{"formula": "Tl3Mg", "sg": "P63/mmc", "case": "+3% uniaxial strain along [11-20]", "xc": "PBE", "electronic DOS in a window of about ±0.2 eV centered on the Fermi energy [states/eV per atom]": 0.496, "elastic strain energy [meV atom⁻¹]": 0.122, "applied uniaxial stress (σ > 0 for tension) [GPa]": -0.034}
{"formula": "rock-salt lanthanum monotelluride", "xc": "PBE", "V/N [Å³/atom]": 34.4, "expt.": "volume = 33.32 Å³/atom (diffraction)"}
{"formula": "AgZr5Sb3", "sg": "P63/mcm, No. 193", "xc": "PBE", "electronic DOS in a window of about ±0.4 eV centered on the Fermi energy [states/eV per atom]": 0.658}
{"formula": "PbCdS2", "sg": "P4/mmm, No. 123", "xc": "r2SCAN", "electronic DOS in a window of about ±0.2 eV centered on the Fermi energy [states/eV per atom]": 0.099}